DFT results

formula, symmetry, case, observed, theory, remark, result
LaScNiO4, I4mm, at 6 GPa, -, PBE, -, electronic density of states near the Fermi level (within about 0.2 eV) 0.259 states/eV per atom; near-E_F spin polarization -61.82 %; maximum local spin moment 0.357 μ_B
MoNbN2, P-6m2, -, -, revPBE, -, electronic density of states near the Fermi level (within about 0.2 eV) 0.473 states/eV per atom; Fermi velocity averaged over the Fermi surface 3.826 10⁵ m/s
PtZn2, Fm-3m, -, -, LDA, -, electronic density of states near the Fermi level (within about 0.2 eV) 0.283 states/eV per atom; Fermi velocity averaged over the Fermi surface 10.50 10⁵ m/s
Ni6BSi2, P-62m, "+1.6% biaxial strain in the (10-10) plane, other dimensions held", -, PBE, -, electronic density of states near the Fermi level (within about 0.2 eV) 0.472 states/eV per atom; strain energy per atom 7.166 meV atom⁻¹; average in-plane stress (σ_xx + σ_yy)/2 (tensile > 0) 6.687 GPa
cubic zirconium mononitride, -, -, "Young's modulus = 500 GPa (cubic), C12 = 88 GPa (rock salt), C44 = 138 GPa (rock salt)", PBEsol, -, electronic density of states near the Fermi level (within about 0.2 eV) 0.326 states/eV per atom; Fermi velocity averaged over the Fermi surface 10.37 10⁵ m/s; VRH Young's modulus 404.9 GPa; elastic stiffness c12 110.1 GPa; elastic stiffness c44 124.0 GPa
CsCl-type PdTi, -, -, -, PBEsol, -, electronic density of states near the Fermi level (within about 0.2 eV) 1.514 states/eV per atom; Fermi velocity averaged over the Fermi surface 3.675 10⁵ m/s
Al4NPAs2, Pmm2, -, -, r²SCAN+rVV10, -, electronic density of states near the Fermi level (within about 0.2 eV) 0.164 states/eV per atom
PbGe, P3m1, on the lattice of SnGe, -, PBEsol, -, electronic density of states near the Fermi level (within about 0.2 eV) 0.303 states/eV per atom
TiMoN2, P-3m1, on the lattice of ZrMoN2, -, r²SCAN, doubtful, electronic density of states near the Fermi level (within about 0.2 eV) 0.345 states/eV per atom
TiSnSSe3, -, "sheet, +1% uniaxial strain along a shortest lattice vector", -, LDA, -, electronic density of states near the Fermi level (within about 0.2 eV) 0.216 states/eV per atom; strain energy per atom 0.742 meV atom⁻¹; uniaxial stress (tension positive) 0.609 N/m
RuCoNiSi6, I4mm, at 6 GPa, -, PBEsol, -, electronic density of states near the Fermi level (within about 0.2 eV) 0.337 states/eV per atom
YPb3, Pm-3m, -, -, PBE, doubtful, electronic density of states near the Fermi level (within about 0.2 eV) 0.621 states/eV per atom; Fermi velocity averaged over the Fermi surface 6.198 10⁵ m/s
Pb2Si, Imm2, -, -, r²SCAN, -, electronic density of states near the Fermi level (within about 0.2 eV) 0.169 states/eV per atom
PdSn, Pnma, "+1% biaxial strain in the (010) plane, other dimensions held", -, LAK, -, electronic density of states near the Fermi level (within about 0.2 eV) 0.223 states/eV per atom
Sn2AsBr, Amm2, -1.5% uniaxial strain along [100], -, rev-vdW-DF2, doubtful, electronic density of states near the Fermi level (within about 0.2 eV) 0.176 states/eV per atom
Re2FeCu, Pmm2, -1.2% uniaxial strain along [001], -, vdW-DF-cx, -, electronic density of states near the Fermi level (within about 0.2 eV) 0.779 states/eV per atom; Fermi velocity averaged over the Fermi surface 3.688 10⁵ m/s; near-E_F spin polarization -7.22 %; maximum local spin moment 1.607 μ_B
TaMoSe4, P-6m2, -, -, vdW-DF-cx, -, electronic density of states near the Fermi level (within about 0.2 eV) 0.438 states/eV per atom
B20 manganese monosilicide, -, "+1.6% uniaxial strain along [111], other dimensions held", "unstrained MnSi (B20, P213): ordered moment = 0.4 μB (for Mn, approximate, helical ordered state)", PBE, -, electronic density of states near the Fermi level (within about 0.2 eV) 0.639 states/eV per atom; near-E_F spin polarization -41.79 %; maximum local spin moment 0.967 μ_B
NiNbO2S2, Pm, at 8 GPa, -, PBEsol, -, electronic density of states near the Fermi level (within about 0.2 eV) 0.538 states/eV per atom
titanium, Fm-3m, -, "Ti (P63/mmc): shear modulus = 46 GPa (ultrasonic pulse-echo), Young's modulus = 110 GPa (approximate)", SCAN, -, electronic density of states near the Fermi level (within about 0.2 eV) 1.584 states/eV per atom; Fermi velocity averaged over the Fermi surface 3.500 10⁵ m/s; Voigt–Reuss–Hill shear modulus 38.82 GPa; VRH Young's modulus 103.8 GPa; elastic stiffness c11 145.4 GPa; elastic stiffness c12 87.16 GPa
cobalt monoxide, P42/mmc, -, "CoO (Fm-3m): ordered moment = 3.8 μB (for Co, bulk)", WC, -, electronic density of states near the Fermi level (within about 0.2 eV) 1.088 states/eV per atom; Fermi velocity averaged over the Fermi surface 1.646 10⁵ m/s; near-E_F spin polarization -63.54 %; maximum local spin moment 0.376 μ_B
Cu3Se2, P-421m, -, -, LDA, -, electronic density of states near the Fermi level (within about 0.2 eV) 0.827 states/eV per atom
IrAgCd4Al2, R3m, -, -, PBEsol, -, electronic density of states near the Fermi level (within about 0.2 eV) 0.371 states/eV per atom
kotulskite (palladium monotelluride), P63/mmc, -, -, PBEsol, -, "electronic density of states near the Fermi level (within about 0.2 eV) 0.488 states/eV per atom; Fermi velocity averaged over the Fermi surface 6.031 10⁵ m/s; intraband plasma frequency ω_p (isotropic average) 5.934 eV; ħω_p,ab 5.438 eV; Drude plasma energy ħω_p along the c axis 6.820 eV; orientation-averaged ρλ product 9.393 10⁻¹⁶ Ω m²"